Calculated properties

Crystal & Symmetry & System & experimental value & Functional & Remark & Result \\
\hline
ordered BaCuP0.5As0.5 & P-6m2 & under biaxial strain of +3% in the (10-10) plane, other dimensions fixed & - & GGA-PBEsol & - & D(E) averaged from about 0.2 eV below to about 0.2 eV above EF 0.179 states/eV per atom; total energy per atom referenced to zero strain 17.46 meV atom⁻¹; average in-plane stress (tensile positive) 3.834 GPa \\
MgSn3C4N8 & R-3m & - & - & HSE & - & Debye temperature ΘD from the average sound velocity 354.3 K \\
Bi2Se3 (bismuth(III) selenide) & R-3m & - & volume 28.38 Å³/atom (diffraction) & r²SCAN & - & mean atomic volume 28 Å3/atom \\
barium ruthenium nitride (BaRuN3) & Pmc21 & - & - & mBEEF & - & mean atomic volume 19 Å3/atom \\
barium arsenide (BaAs) & P-6m2 & - & - & GGA-PBEsol & - & formation energy from the elements -1.0 eV/atom \\
L10 MnPd & - & - & volume 14.84 Å³/atom (diffraction) & LDA & not the ground state & mean atomic volume 14 Å3/atom \\
InAs (indium arsenide) & P63/mmc & - & InAs (F-43m): volume 27.79 Å³/atom (diffraction) & r²SCAN & - & mean atomic volume 23 Å3/atom \\
zirconium tin platinum selenide (ZrSnPt3Se10) & P3m1 & - & - & r²SCAN+D3(BJ) & - & D(E) averaged from about 0.4 eV below to about 0.4 eV above EF 0.134 states/eV per atom \\
BaSrCa4P2As2 & I4mm & on the lattice of BaSrCa4P2Sb2 & - & AK13 & - & calculated energy band gap 2.8 eV \\
ordered Sr2AsCl0.5Br0.5 & P-1 & pressurized to 6 GPa & - & r²SCAN & - & conduction-band effective mass 0.30 m_0 \\
Ti2GeN & P63/mmc & +6.75% shear strain between [0001] and [1-100] & - & WC & - & D(E) averaged from about 0.2 eV below to about 0.2 eV above EF 0.546 states/eV per atom \\
ordered SrZr0.5Ti0.5O3 & P4/mmm & - & - & revTPSS & - & formation energy from the elements -3.2 eV/atom \\